Computed values

Task: estimate the LAK result for monoclinic indium monoselenide (remark: doubtful: it includes the strain energy of another functional's geometry).
Answer: formation energy -0.63 eV/atom
When InSe (phase not stated) is measured, the formation enthalpy is -28 kcal/mol (298 K).

Task: estimate the GLLB-SC result for BaSrSi2N4 in Cmc21.
Answer: computed band gap 5.44 eV

Task: estimate the PBEsol result for TaMo3S5Se3 in P3m1 (remark: doubtful).
Answer: largest spin moment on one atom 0.000 μB

Q: What does PBE give for the (001) surface of Ti3Sn in Cmcm (4.7 Å film)?
A: The work function is 4.22 eV.

Task: estimate the PBE+D2 result for the point defect P_N^{0} in B2NP in P3m1 (relative to the pure elements, supercell of 36 atoms) (remark: doubtful: it includes the strain energy of another functional's geometry).
Answer: formation energy 0.04 eV

Task: estimate the PBE+D3 result for a nanosheet of black arsenic (2 layers thick).
Answer: computed smallest direct gap 0.386 eV
In the lab, bulk As (black arsenic, Cmce) shows a band gap of 0.3 eV (direct, bulk).

Task: estimate the SevenNet-0 (machine-learned potential) result for Li2AuGa in F-43m.
Answer: formation energy -0.50 eV/atom

Q: What does SevenNet-0 (machine-learned potential) give for the (010) surface of NaAgH2F4 in C2/m (8.8 Å film)?
A: The surface energy is 0.22 J/m2.

Q: What does rSCAN give for Hg2Te3Zn in Imm2 (remark: doubtful: it includes the strain energy of another functional's geometry)?
A: The formation energy is -0.31 eV/atom.

Task: estimate the PBE+D3(BJ) result for the point defect Te_Se (next to 3 Mo) in MoS2Se2Ta in P3m1 (1 of 8 replaced).
Answer: lattice constant a 3.302 Å, lattice constant c 12.43 Å, mean distance from the doped site to its 3 nearest neighbours 2.705 Å and change in volume per atom 1.416 %

Task: estimate the LDA result for the (010) surface of Fe2SbAsS2 in Pc (11.6 Å film) (remark: doubtful).
Answer: computed band gap 0.21 eV

Task: estimate the optB88-vdW result for B2Nb3 in P4/mbm.
Answer: computed band gap 0.00 eV
When B2Nb3 (P4/mbm) is measured, the band gap is 0 eV (metallic, no gap).

Q: What does r²SCAN give for CN5Zr6 in Cmmm?
A: The density of states within about 0.4 eV of the Fermi level is 0.284 states/eV per atom.

Q: What does MS2 give for the (11-20) surface of Li2TaNbO6 in R-3 (10.4 Å film) (remark: doubtful: the cells may differ in a second way, such as a distortion that only some of them made, so their differences needn't come from the stated change)?
A: The ionization energy is 6.96 eV.

Q: What does PBEsol give for AlGa2Li3O5S in P1?
A: The density is 4.226 g/cm³, the mean distance to the nearest neighbour is 1.980 Å, the lattice constant a is 5.116 Å, the lattice constant b is 5.200 Å, the lattice constant c is 5.229 Å and the mean distance from O to its 6 nearest neighbours is 2.122 Å.

Q: What does MACE-MPA-0 (machine-learned potential) give for Ti substituting for Mo in WMoN2 in P3m1 (1 in 9)?
A: The substitution energy is -2.42 eV.

Q: What does PBE+D3(BJ) give for the point defect Ga_Al^{0} (site 2 of 4) in ordered Ga0.5Al0.5N in Pm (32-atom host supercell)?
A: The computed gap between filled and empty levels is 2.968 eV.

Task: estimate the AM05 result for the point defect Se_Te^{0} in ordered PbSe0.5Te0.5 in P-1 (32-atom host supercell).
Answer: computed widest gap near the Fermi level 0.455 eV and computed gap between filled and empty levels 0.455 eV
When undoped PbSe0.5Te0.5 (alloy, Fm-3m) is measured, the band gap is 0.3 eV (300 K, optical gap).

Task: estimate the PBEsol result for ordered Hf0.25Zr0.75N in P-1.
Answer: lattice constant a 3.209 Å, lattice constant b 5.558 Å and lattice constant c 5.560 Å

Q: What does HSE06@PBE give for a nanosheet of cadmium(II) chloride in R-3m (5 layers thick)?
A: The ionization energy is 8.90 eV.

Task: estimate the PBE result for a neutral Re vacancy in TaRe in Cmmm (32-atom cell).
Answer: density of states within about 0.4 eV of the Fermi level 0.536 states/eV per atom

Q: What does PBEsol give for PtNi2 in P21/m?
A: The net magnetic moment is 0.53 μB/atom.

Task: estimate the r²SCAN result for a (11-20) slab of niobium monosulfide in P-6m2 (film thickness 6.5 Å).
Answer: surface energy 1.31 J/m2

Q: What does PBE+D3(BJ) give for In4Se3S in Cm?
A: The hole mass (harmonic mean over directions) is 0.131 m_e.

Task: estimate the LDA result for the (10-10) surface of Ta2NbC3 in P-3m1 (5.4 Å film).
Answer: surface energy 3.87 J/m2

Q: What does HSE06@PBE give for a (100) slab of SeTe5 in P2 (film thickness 11.6 Å)?
A: The electron affinity is 4.58 eV.

Q: What does PBEsol give for the (11-20) surface of TlNaF2 in R-3m (3.5 Å film)?
A: The electron affinity is 1.80 eV.

Task: estimate the r²SCAN result for a (100) slab of CoGeIrSi in P2_1 (film thickness 18.4 Å).
Answer: surface energy 1.65 J/m2

Q: What does MACE-MPA-0 (machine-learned potential) give for InO3Sc in P-3m1?
A: The volume is 12.1 Å³/atom.

Task: estimate the r²SCAN result for the point defect Mn_Fe (site 1 of 2) in C14 Fe2Sc (x_Mn = 12.5%).
Answer: density of states within about 0.4 eV of the Fermi level 0.741 states/eV per atom, spin polarisation near the Fermi level -8.65 %, net spin moment of the cell 11.68 μB and largest spin moment on one atom 2.169 μB

Task: estimate the PBEsol result for a (100) slab of Ir3Rh in I4/mmm (film thickness 7.6 Å).
Answer: work function 5.58 eV

Task: estimate the HSE06 result for a nanosheet of PdPt2S5Se (remark: doubtful: it includes the strain energy of another functional's geometry).
Answer: energy of mixing from Pt3SeS5 and Pd3SeS5 as such sheets 0.951 meV/atom